DFT results

SnCu5U [No. 194] / r2SCAN meta-GGA / volume 15.5 Å³ per atom
Ag5Pd [No. 65] / r2SCAN meta-GGA / volume 16.8 Å³ per atom
AgSb2Te3 [Immm] / r2SCAN+rVV10 / volume 28.8 Å³ per atom
Fe2Ca2O5 [No. 46] / r2SCAN+U / volume 12.4 Å³ per atom; vs measured: Fe2Ca2O5 (Pnma): volume = 12.40 Å³/atom (diffraction)
Yb5Ge3 [No. 193] / r2SCAN meta-GGA / volume 25.8 Å³ per atom; vs measured: volume = 24.80 Å³/atom (diffraction)
Ni2AsTe2 [No. 194] / r2SCAN+rVV10 / volume 19.9 Å³ per atom
PtTi2ZrN [No. 123] / r2SCAN meta-GGA / volume 14.8 Å³ per atom
Pt2Ti2Ca [No. 139] / r2SCAN meta-GGA / volume 20.1 Å³ per atom
GaIr4La [No. 191] / r2SCAN meta-GGA / volume 17.7 Å³ per atom
Cu2AgLaF8 [No. 82] / r2SCAN meta-GGA / volume 13.7 Å³ per atom
GaAu3Ca4 [No. 25] / r2SCAN meta-GGA / volume 25.4 Å³ per atom
ThCuTlTe3 [No. 63] / r2SCAN+rVV10 / volume 31.8 Å³ per atom
Gd5La3O12 [No. 24] / r2SCAN meta-GGA / volume 16.7 Å³ per atom
Sn6NiSc2 [No. 65] / r2SCAN meta-GGA / volume 22.4 Å³ per atom
Sn3PdY3Ge2 [No. 189] / r2SCAN meta-GGA / volume 23.0 Å³ per atom
Ni3Ga [I4/mmm] / r2SCAN meta-GGA / volume 11.1 Å³ per atom
BiTeCl [No. 156] / r2SCAN+rVV10 / volume 33.0 Å³ per atom
AgB2F8 [No. 12] / r2SCAN+rVV10 / volume 11.4 Å³ per atom
Au2AgNiBa8 [No. 10] / r2SCAN meta-GGA / volume 48.0 Å³ per atom
Cu2O7Se2 [No. 32] / r2SCAN+rVV10 / volume 12.2 Å³ per atom
PdMgAgF6 [No. 15] / r2SCAN meta-GGA / volume 13.9 Å³ per atom
GaMg3As3 [No. 62] / r2SCAN meta-GGA / volume 20.1 Å³ per atom
CuEuF6 [No. 148] / r2SCAN meta-GGA / volume 14.0 Å³ per atom
Pt2Ba [No. 227] / r2SCAN meta-GGA / volume 21.2 Å³ per atom